the copper manganese oxide Cu₃Mn₅O₁₂ in #71 was studied in r²SCAN, where its calculated density equals 5.94 g cm⁻³, its energy relative to competing phases equals 86 meV per atom, its cohesion energy equals 4.68 eV atom⁻¹ and its DOS at E_F equals 0.19 per eV per atom. Within r²SCAN, the nickel aluminum silicide Ni₆Al₃Si in #160 is found to have a V/N of 11.2 Å³ per atom. YAsS in #129 was studied in PBE, where its computed bandgap energy equals 0.00 eV. the manganese rhodium arsenide Mn₃Rh₄As in #166 was studied in r²SCAN+rVV10, where its total magnetic moment per atom equals 1.75 μB per atom. Within r²SCAN, MgP₂N₄ in #7 is found to have a formation energy of -0.84 eV atom⁻¹. CdMn2O4 in I41/amd (double counting: following, kelvin: 600) was studied in PBEsol+DMFT at 600 K, paramagnetic, where its gap in the paramagnetic DMFT spectral function equals 2.1 eV, its DMFT long-time local moment along one axis in the paramagnetic state, maximum over sites equals 3.9 μB and its max. local √⟨m_z²⟩ (DMFT) equals 3.99 μB. Within PBEsol, BaRh3P3 in Fmmm is found to have a formation energy of -0.92 eV atom⁻¹. intermetallic Li₂Au₃Tl₂ in #191 was studied in r²SCAN, where its formation energy equals -0.21 eV atom⁻¹. cubic Laves phase CaPt₂ was studied in PBE, where its calculated density equals 12.46 g cm⁻³, its energy relative to competing phases equals -141 meV per atom, its cohesion energy equals 5.26 eV atom⁻¹ and its DOS at E_F equals 0.75 per eV per atom. Sr₂PdGe₂O₇ in #63 was studied in r²SCAN, where its total magnetic moment per atom equals 0.00 μB per atom. Within r²SCAN, the silver chromium sulfide AgCrS₂ in #166 is found to have a V/N of 19.6 Å³ per atom. In the lab, AgCrS2 (R3m) shows a volume of 17.93 Å³/atom (4 K, diffraction). Within r²SCAN+rVV10, Gd(OH)S in #186 is found to have a calculated density of 5.59 g cm⁻³, an energy relative to competing phases of -14 meV per atom and a cohesion energy of 5.39 eV atom⁻¹. CaCu5-type GdCo₅ was studied in r²SCAN, where its total magnetic moment per atom equals 0.12 μB per atom. As measured, GdCo5 (P6/mmm) has a saturation moment per atom of 0.217 μB. intermetallic Ho₃In₂ in #140 (non-spin-polarized) was studied in r²SCAN, where its V/N equals 27.9 Å³ per atom. Within r²SCAN, the yttrium boride YB₁₂ in #225 is found to have a calculated density of 3.46 g cm⁻³, an energy relative to competing phases of -11 meV per atom, a cohesion energy of 6.30 eV atom⁻¹ and a DOS at E_F of 0.07 per eV per atom. Experimentally, it has a density of 3.43 g/cm³ (UB12 type, X-ray density). Within r²SCAN, In2CrTe4 in I4/m is found to have a total magnetic moment per atom of 0.00 μB per atom. Within r²SCAN, the lanthanum yttrium zinc silicide LaYZn₂Si₂ in #119 (non-spin-polarized) is found to have a formation energy of -0.67 eV atom⁻¹. Within a fit to the RPA's screening (on r²SCAN's bands), defect chalcopyrite HgIn₂Te₄ is found to have an inverse screening length μ of 1.14 Å⁻¹. Within PBE, TbBi₂O₄I in #123 is found to have a shear modulus μ of 35 GPa and an E of 89 GPa. Within r²SCAN, ordered Sr₀.₅Ca₀.₅Co₂As₂ in #123 is found to have a computed bandgap energy of 0.00 eV. Within r²SCAN, Ca5(BO3)3F in Cm is found to have an optical dielectric constant calculated with r2SCAN of 2.79. Within PBE0, MnF3 in R-3 is found to have a DFT-PBE0 energy gap E_g of 1.71 eV. Ca₅Si₂N₆ in #8 was studied in HSE06, where its computed bandgap energy equals 3.75 eV. Within r²SCAN+rVV10, the magnesium manganese vanadium telluride MgMnVTe₃ in #187 is found to have a formation energy of -0.72 eV atom⁻¹.